| crystal | space group | system | theory | remark | theoretical energy gap [eV] | observed |
|---|---|---|---|---|---|---|
| Co2LaSiP (100) surface | I4mm | 7.9 Å thick | DFT-LDA | - | 0.00 | - |
| ThCr2Si2-type Co2NdP2 | - | - | PBEsol+DMFT | 4f levels left out | 0.00 | - |
| Cu2NiTi | - | (010) slab, slab thickness of about 8 Å, indexed in the ordered cell, Cu atoms nearest the surface replaced with Ag | DFT (PBEsol) | - | 0.00 | - |
| MgS2 (11-20) surface | R-3m | 9.8 Å thick | DFT (PBEsol) | - | 1.08 | - |
| Zn3CdSe4 | I-42m | - | TASK | - | 2.59 | Zn3CdSe4 (alloy, F-43m): band gap = 2.46 eV (film, 15 K, photoluminescence) |
| Tl2YNaCl6 (10-10) surface | R-3 | 8.7 Å thick | HSE06 hybrid DFT | - | 4.73 | - |
| Co2Si | P63/mmc | - | PBEsol+DMFT | - | 0.00 | Co2Si (Pnma): band gap = 0 eV (metallic, no gap) |
| SnY5S4 | I4/m | - | WC | - | 0.00 | - |
| Zr3Hf2Se10 | C2/m | - | HSE06+D3 | - | 1.04 | - |
| Al2FeLiO6 (010) surface | C2/m | 4.2 Å thick | HISS | not the ground state | 2.52 | - |
| MgNiSn2 | Cmmm | (100) surface, 11.5 Å film | DFT-LDA | - | 0.00 | - |
| LaCa4Se5 | - | (001) slab, ~15 Å thick ({100} of the parent cubic lattice), outermost Ca replaced by Mg | r2SCAN meta-GGA | - | 0.00 | - |
| HgZnTe2 | I-42d | (110) surface, 11.1 Å film | HSE06 hybrid DFT | - | 1.69 | - |
| PtIr3 (11-20) surface | R-3m | 8.2 Å thick | DFT (PBEsol) | - | 0.00 | - |
| AuCuCs2Br6 | I4/mmm | - | HSE06 hybrid DFT | - | 1.53 | - |
| TaRh | P4/nmm | - | PBEsol+DMFT | - | 0.00 | TaRh (phase not stated): band gap = 0 eV (a metal, no gap) |
| FeMn3Ni4 | I4/mmm | - | DFT (PBEsol) | - | 0.00 | - |
| Pb3SSeTe | C2/m | - | HSE06 hybrid DFT | - | 0.75 | - |
| In4AuNi (101) surface | P4/mmm | 7.3 Å thick | HSE12 | - | 0.00 | - |
| PdFeLa2O6 (11-20) surface | R-3 | 11.3 Å thick | HISS | not the ground state; doubtful | 0.63 | - |
| La3ScI4Br4 | Cm | - | HSE06+D3(BJ) | - | 0.00 | - |
| Li6AsPS2Se6 | Cm | - | CAM-B3LYP | - | 5.47 | - |
| CsO2Cl (100) surface | Cmcm | 9.7 Å thick | DFT (PBEsol) | - | 2.44 | - |
| Al2Ag3Au8 (010) surface | Cmmm | 14.9 Å thick | DFT-LDA | - | 0.00 | - |